DFT results

With DD-r2SCANH+SOC, we obtain for monoclinic indium monotelluride (No. 12) (with the lattice vectors of InSe) a calculated minimum direct band gap of 1.753 eV. As measured, unstrained InTe (tetragonal TlSe-type, I4/mcm) has a band gap of 0.4 eV (77 K, scanning tunnelling spectroscopy).

Calculations on BaWSe4 (I41/amd) with DFT (r2SCAN) (remark: without LO-TO splitting) yield a top zone-centre optical mode of 321 cm⁻¹.